When Mg16Cd7Sb2Te23 (P1) is calculated with HSEsol, the total magnetic moment per atom is 0.00 Bohr magnetons per atom. When ZnLiKGeAs4 (No. 82) is calculated with r2SCAN+rVV10, the E_form is -0.38 eV atom⁻¹. We ran r²SCAN on ScTaGe (Pnma) (remark: the magnetic order is undecided) and found that its total magnetic moment per atom is 0.17 Bohr magnetons per atom. When Mg3Ca3Te2O12 (No. 230) is calculated with r2SCAN+rVV10, the total magnetic moment per atom is 0.00 Bohr magnetons per atom. When a (100) slab of AlZn4CuS6 (No. 4) is calculated with the study of adsorption in HSE06 (starting from r2SCAN's structures), the CO adsorption energy (HSE06) is -0.49 eV. When PbZnSr4N2 (No. 65) is calculated with HSE06, the calculated band gap Eg is 0.00 eV. We ran r²SCAN on a (010) slab of AlHg2Pd2 (No. 65) and found that its electron work function is 4.35 eV. We ran LDA on Ti2BC (No. 12) and found that its density is 4.79 g/cc, its formation energy ΔEcp relative to the most competing phases is 27 meV atom⁻¹ and its total DOS at the Fermi energy is 0.29 per eV per atom. We ran r²SCAN on a (10-11) slab of MnCu2N2 (No. 166) and found that its specific surface energy is 0.81 J m-2. When the (11-20) surface of In31NbSe32 (R3m) is calculated with r2SCAN+rVV10 (remark: perhaps lowered by a distortion), the specific surface energy is 0.67 J m-2. We ran r2SCAN+rVV10 on Ac3CsSb2Te2 (No. 166) and found that its bulk modulus is 36 GPa. We ran r²SCAN on a (100) slab of IrSiAsP (No. 14) and found that its specific surface energy is 1.29 J m-2. We ran HSE06 on β-magnesium molybdate and found that its calculated direct band gap is 5.43 eV, its calculated band gap in the presence of spin-orbit coupling is 5.39 eV, its density is 3.79 g/cc and its formation energy ΔEcp relative to the most competing phases is -27 meV atom⁻¹. In the lab, it shows a band gap of 4.97 eV (single crystal, optical absorption edge) and an optical gap of 4.97 eV (the energy at which the edge's Urbach tails converge, from 100 to 500 K, by optical absorption, on a single crystal). When NiFeTa2Ge2 (No. 31) is calculated with r²SCAN, the total magnetic moment per atom is 0.00 Bohr magnetons per atom. When Al3Na (No. 63) is calculated with r²SCAN, the total magnetic moment per atom is 0.00 Bohr magnetons per atom. We ran r2SCAN+rVV10 on Tm7P3S6 (P-31m) and found that its bulk modulus is 69 GPa. We ran r2SCAN+rVV10 on CsLi2I3 (Cmcm) and found that its density is 4.11 g/cc, its formation energy ΔEcp relative to the most competing phases is 1 meV atom⁻¹ and its cohesive energy Ec is 2.91 eV atom⁻¹. We ran r²SCAN on Ta3Au2C2H2 (No. 166) and found that its total magnetic moment per atom is 0.00 Bohr magnetons per atom. When Ge2P2S6 (No. 148) is calculated with r2SCAN+rVV10, the total magnetic moment per atom is 0.00 Bohr magnetons per atom. When ZrTh6CeO16 (No. 166) is calculated with DD-r2SCANH with spin-orbit coupling, the calculated band gap Eg is 3.50 eV. When a (111) slab of GaCuPt6 (No. 225) is calculated with the study of adsorption in the RPA (on RPBE's orbitals and structures), the ΔE_RPA(top − best non-top site) for CO is -0.08 eV and the RPA site energy difference for adsorbed H (atop minus most favorable other site) is 0.07 eV. We ran r²SCAN on Hf2GeSb (No. 63) and found that its E_form is -0.60 eV atom⁻¹. When calcium scandium germanate (No. 230) is calculated with HSE06, the calculated band gap Eg is 5.50 eV. We ran HSE06 on HfGe2MoTe3O2F16 (No. 5) and found that its calculated direct band gap is 2.79 eV. When Mg4Ta2O9 (P1) is calculated with r²SCAN, the density is 5.98 g/cc and the cohesive energy Ec is 6.28 eV atom⁻¹. We ran r²SCAN on Zr8C3Se6 (No. 11) and found that its bulk modulus is 120 GPa. When LaTa7O19 (P-6c2) is calculated with r²SCAN, the total magnetic moment per atom is 0.00 Bohr magnetons per atom. When HfBaN2 (No. 129) is calculated with HSE06, the calculated direct band gap is 2.32 eV and the calculated band gap in the presence of spin-orbit coupling is 2.21 eV. When HfBaN2 (P4/nmm) is measured, the smallest direct gap is 2.18 eV (298 K, diffuse reflectance) and the band gap is 2.17 eV (polycrystal, optical absorption edge). We ran r2SCAN+U on Nd3Cu2TiPO28S3Te4 (No. 1) and found that its volume is 13.8 Å^3/atom. When W3TaC3 (No. 160) (non-spin-polarized) is calculated with r²SCAN, the volume is 11.5 Å^3/atom. We ran r2SCAN+rVV10 on Ag2HfI2Cl4 (P2/c) and found that its volume is 29.7 Å^3/atom. When ThBe4N4 (No. 65) is calculated with r²SCAN, the bulk modulus is 186 GPa.